Calculations on Pb2SSe (space group R-3m, #166) (+1.5% isotropic strain within the (0001) plane) with DFT-PBE (remark: without LO-TO splitting) yield an ω_max(Γ) of 177 cm^-1. With DFT (LDA), we obtain for zinc-blende GaP (space group F-43m) (remark: without LO-TO splitting) an ω_max(Γ) of 365 cm^-1. Experiment gives it a highest zone-centre phonon of 367 cm⁻¹ (zinc blende, Raman spectroscopy). Calculations on TiTa2Al9 (space group Fmmm, #69) (+1% isotropic strain within the (001) plane) with DFT-PBEsol (remark: without LO-TO splitting) yield an ω_max(Γ) of 366 cm^-1. With GFN1-xTB (tight binding), we obtain for In2PAs (space group P3m1) (-0.5% uniaxial strain along [0001]) (remark: without LO-TO splitting) an ω_max(Γ) of 328 cm^-1. Calculations on Ru3Co2Ni (space group P-3m1, #164) with PET-OMat-S (machine-learned potential) (remark: without LO-TO splitting) yield an ω_max(Γ) of 254 cm^-1. Calculations on Sr2MnBiO6 (space group Fm-3m, #225) with PET-OMat-S (machine-learned potential) (remark: without LO-TO splitting) yield an ω_max(Γ) of 536 cm^-1. Calculations on Tl3AlGa2S3Se3 (space group Cm, #8) with PET-MAD-S 1.6+D3(BJ) (machine-learned potential) (remark: without LO-TO splitting) yield an ω_max(Γ) of 360 cm^-1. With PET-OMat-S (machine-learned potential), we obtain for Na2PtGeO4 (space group P-3m1, #164) (remark: without LO-TO splitting) an ω_max(Γ) of 490 cm^-1. With PET-OMat-S (machine-learned potential), we obtain for LaAgOS (lanthanum silver oxysulfide) (space group P3m1, #156) (remark: without LO-TO splitting) an ω_max(Γ) of 268 cm^-1. With DFT-PBEsol, we obtain for rock-salt TlCl (space group Fm-3m) (remark: without LO-TO splitting) an ω_max(Γ) of 77 cm^-1. Measurements on TlCl (Pm-3m) find a zone-centre TO phonon of 63 cm⁻¹ (infrared reflectivity oscillator fit). With DFT-PBE, we obtain for TiO2 (titanium dioxide) (space group Fm-3m, #225) (at the lattice parameters of ZrO2) (remark: without LO-TO splitting) an ω_max(Γ) of 427 cm^-1. In experiments on unstrained TiO2 (P42/mnm), the highest zone-centre phonon is 828 cm⁻¹ (300 K, polarised Raman). Calculations on ScAlO3 (scandium aluminate) (space group P4/mbm, #127) with DFT-PBEsol (remark: without LO-TO splitting) yield an ω_max(Γ) of 885 cm^-1. Calculations on MoP (space group I41md) with DFT-r2SCAN (remark: without LO-TO splitting) yield an ω_max(Γ) of 440 cm^-1. Experimentally, MoP (P-6m2) has a highest zone-centre phonon of 409 cm⁻¹ (single crystal, Raman at room temperature). Calculations on NbTi2Si6 (space group C222) with MACE-MPA-0 (machine-learned potential) (remark: without LO-TO splitting) yield an ω_max(Γ) of 397 cm^-1. Calculations on Ca3ZnO4 (space group P-6m2, #187) with DFT (LDA) (remark: without LO-TO splitting) yield an ω_max(Γ) of 623 cm^-1. With SevenNet-0 (machine-learned potential), we obtain for TiNiZn2 (space group P4/mmm, #123) (remark: doubtful: it relaxed to a cell whose proportions differ from the given one's by over 8%; without LO-TO splitting) an ω_max(Γ) of 218 cm^-1. With optB88-vdW, we obtain for cubic potassium antimonide (at the lattice parameters of K3Bi) (remark: without LO-TO splitting) an ω_max(Γ) of 112 cm^-1. With Stillinger-Weber (force field), we obtain for 4H-ZnS (space group P63mc) (-0.75% biaxial strain in the (0001) plane) (remark: without LO-TO splitting) an ω_max(Γ) of 478 cm^-1. In experiments on unstrained ZnS (F-43m), the highest zone-centre phonon is 277 cm⁻¹ (Raman scattering at room temperature). With DFT-PBEsol, we obtain for Ga2CS (space group R3m, #160) (uniaxial strain ∥ [0001]: -1%) (remark: without LO-TO splitting) an ω_max(Γ) of 646 cm^-1. Calculations on Na2LiF3 (space group P-3m1, #164) (+1% isotropic strain within the (0001) plane) with PET-OMAD-S (machine-learned potential) (remark: without LO-TO splitting) yield an ω_max(Γ) of 483 cm^-1. With DFT (LDA), we obtain for GaAlN2 (space group P3m1, #156) (remark: without LO-TO splitting) an ω_max(Γ) of 716 cm^-1. With DFT-PBE, we obtain for YSeH (space group P-6m2) (+1.5% biaxial strain in the (0001) plane, other dimensions held) (remark: without LO-TO splitting) an ω_max(Γ) of 984 cm^-1. Calculations on CsNbF6 (space group R-3) (-1.5% uniaxial strain along [0001]) with DFT-PBEsol (remark: without LO-TO splitting) yield an ω_max(Γ) of 657 cm^-1. Calculations on HfZrO4 (space group Cmmm) with SevenNet-l3i5 (machine-learned potential) (remark: without LO-TO splitting) yield an ω_max(Γ) of 759 cm^-1.